How well do first-principles methods describe NaBaZrF7 (Pnma)?

Volume: experiment: 14.23 Å³/atom (293 K, diffraction) | calculated: r²SCAN 13.97 Å³/atom